Calculated properties

- Rb3NiF6 in P-1: PBE+U cell parameter a 6.306 Å, lattice constant b 6.325 Å, length of lattice vector c 6.459 Å
- orthorhombic potassium niobium oxide (KNbO3) in Amm2, #38: MACE-MPA-0 (machine-learned potential) volume 13.7 Å³/atom; vs experimental value: volume 12.94 Å³/atom (diffraction)
- LiNbO3 in C2/m, +2% biaxial strain in the (001) plane: MACE-MPA-0+D3(BJ) (machine-learned potential) volume 12.4 Å³/atom; vs experimental value: unstrained LiNbO3 (R3c): volume 10.55 Å³/atom (diffraction)
- ScTaO4 in Pnc2: r2SCAN meta-GGA me* 1.52 m₀
- trigonal ordered Ge0.875Si0.125 in P3m1, #156: SCAN (remark: doubtful: it includes the strain energy of another functional's geometry) formation energy per atom 0.02 eV per atom
- rhombohedral Al3V3N8 in R-3m, #166, under biaxial strain of -4.5% in the (0001) plane, other dimensions fixed: PET-MAD-S 1.6+D3(BJ) (machine-learned potential) energy relative to the unstrained structure 70.30 meV per atom, average in-plane stress (σxx + σyy)/2 (tensile > 0) -29.01 GPa
- monoclinic IrPtSi2 in P21/m, #11, (010) in-plane biaxial strain of +2%: DFT (PBE) cell parameter a 5.582 Å, lattice constant b 3.514 Å, length of lattice vector c 6.217 Å, volumetric mass density 12.08 g/cc, ⟨dNN⟩ 2.432 Å, min. Ir–1NN distance 2.417 Å
- WC-type niobium mononitride, uniaxial strain ∥ [0001]: -1%: DFT-LDA average DOS within approximately ±0.2 eV of the Fermi level 0.129 states/eV per atom, energy relative to the unstrained structure 2.618 meV per atom, σ (uniaxial, tension positive) -7.983 GPa